First-principles data

Formula	Symmetry	Case	Theory	Result	expt.
Ba2Al4AsP3	P2_1	under uniaxial strain of -1.5% in the [100] direction, other dimensions fixed	DFT-PBE	hole mass (harmonic mean over directions) 0.780 m_e; energy relative to the unstrained cell 1.649 meV/atom; uniaxial stress, positive in tension -1.371 GPa	-
HfZrSe4	-	2D form, strained +0.8% along both in-plane axes	DFT-PBEsol	energy relative to the unstrained cell 1.275 meV/atom; mean in-plane stress, positive in tension 0.649 N/m	-
Hf2PbSi	Pmn2_1	-	PET-OMat-S (machine-learned potential)	volume 21 Å³ per atom	-
SrZn2As2	P-3m1	-	DFT-PBEsol	density 5.597 g/cm³; mean distance to the nearest neighbour 2.639 Å; lattice constant a 4.186 Å; lattice constant c 7.200 Å; mean distance from the Zn site to its 4 nearest neighbours 2.537 Å	a = 4.223, c = 7.268 Å (powder X-ray diffraction)
SiGe	P6_3/mmc	uniaxial strain ∥ [11-20]: -2.4%	GFN1-xTB (tight binding)	lowest optical phonon at the zone centre (negative if imaginary) 49.35 cm⁻¹	-
HfTi2VS8	Pmmm	-2% equibiaxial strain in (100)	DFT-PBE	largest spin moment on one atom 1.036 μB; energy relative to the unstrained cell 6.499 meV/atom; mean in-plane stress, positive in tension -2.667 GPa	-
Al5P3As2	I-4m2	-	LAK	calculated band gap 2.2 eV	-
C40 TaSi2	P6_422	uniaxial strain ∥ [1-100]: -1.5%	DFT-r2SCAN	mean transverse strain 0.235 %	-